Simulation summary

With HSE, we obtain for As2 Ga2 Sr1 (space group P6_3/mmc) a theoretical band gap Eg of 0.35 eV. Calculations on Al15 Ge4 Ni3(211) surface (space group Im-3m) (spin-paired calculation) with r²SCAN yield an E_vac − EF of 4.21 eV. Calculations on a neutral O vacancy in PbCu2O2 (space group C2/c) with r²SCAN yield a net magnetic moment of the vacancy supercell relative to the pristine supercell of 0.00 Bohr magnetons. With r2SCAN+rVV10, we obtain for Hf1 N3 Sc2 (space group P-3m1) a calculated density of 7.56 g/cm³, a signed distance to the hull of all other phases (positive above) of 13 meV atom⁻¹, a cohesive energy of 7.15 eV per atom and a DOS(EF) of 0.17 per eV per atom. Calculations on As2 In1 Ni7(001) surface (space group I4/mmm) with RPA, on RPBE's structures yield a CO adsorption energy (RPA) of -1.84 eV. With r²SCAN, we obtain for Ge1 Hf1 Os1 (space group P-62m) a shear elastic modulus of 110 GPa and an elastic modulus of 283 GPa. Calculations on Sr7CuZr8(BO3)16 (space group P1) with r2SCAN0 yield a calculated density of 4.12 g/cm³ and a signed distance to the hull of all other phases (positive above) of 31 meV atom⁻¹. With RPBE, we obtain for the (001) surface of Co4Al3Ge (space group Pmmm) an Ead of N using RPBE of -0.32 eV. With r²SCAN, we obtain for Mg1 O4 Te1(11-1) surface (space group P2/c) (on: anion) an anion-site hydrogen adsorption energy ΔE_ads of -1.25 eV. With the study of doping limits (r2SCAN, against HSE06's band edges), we obtain for Cu3 Nb1 S2 Se2 (space group Cmm2) an n-type doping limit below the conduction band minimum of 0.50 eV, a p-type Fermi level limit above Ev of -0.30 eV and a larger of the doping-limit offsets EC − E_lim(n) and E_lim(p) − EV of 0.50 eV. With r2SCAN+D4, we obtain for Bi1 Br4 Li1 (space group C2/m) a calculated density of 4.86 g/cm³ and a signed distance to the hull of all other phases (positive above) of 18 meV atom⁻¹. Calculations on Li1 S2 Sc1 (space group R-3m) with r2SCAN+rVV10 yield a net magnetization of 0.00 Bohr magnetons per atom. Measurements on Co1 Cr1 Pt2 (P4/mmm) find a volume of 13.66 Å³/atom (diffraction). Calculations on Co1 Cr1 Pt2 (space group P4/mmm) with r²SCAN yield a cell volume per atom of 13.9 Å3/atom. Calculations on O1 Sb31 Si16 Zn16 (space group C2) with HSEsol yield a calculated density of 5.14 g/cm³ and a signed distance to the hull of all other phases (positive above) of 95 meV atom⁻¹. With r²SCAN, we obtain for B4 Ta1 W2 (space group Immm) a cell volume per atom of 9.8 Å3/atom. Calculations on ilmenite-type ZnGeO3 (space group R-3) with PBE0 yield a theoretical band gap Eg of 5.17 eV. With r²SCAN, we obtain for Al7 Cr1 F48 Sc8 (space group R-3) (remark: the magnetic order is undecided) a net magnetization of 0.05 Bohr magnetons per atom. Experimentally, Bi1 In1 S3 (Pnma) has a band gap of 1.3 eV (film, 500 nm, optical absorption). Calculations on Bi1 In1 S3 (space group P2_1/m) with QSGW with the vertex yield an Eg (QSGW with vertex corrections) of 2.03 eV and a smallest direct gap in vertex-corrected quasiparticle self-consistent GW of 2.24 eV. Calculations on Mg4 Mo2 O9 (space group C2/c) with HSE yield a theoretical Eg^dir of 1.82 eV and a theoretical Eg^SOC of 1.78 eV. Calculations on C2 Ca1 O6 Sr1 (space group Pmc2_1) with HSE yield a theoretical Eg^dir of 6.85 eV and a theoretical Eg^SOC of 6.79 eV. With r²SCAN, we obtain for O48 Rh1 Si15 Zn16 (space group P1) a shear elastic modulus of 49 GPa and an elastic modulus of 122 GPa. With the study of a defect (r2SCAN+rVV10, along one configuration coordinate), we obtain for As replacing Se (As_Se) in Mo1 Re2 Se4 (space group P1) a room-temperature spectral width of the acceptor emission of 0.14 eV. Calculations on Sb2 Sc3 Se1 (space group Immm) with r²SCAN yield a cell volume per atom of 23.8 Å3/atom. Calculations on Ca11 In9 Pt4 (space group Cmmm) with r²SCAN yield a bulk elastic modulus of 45 GPa.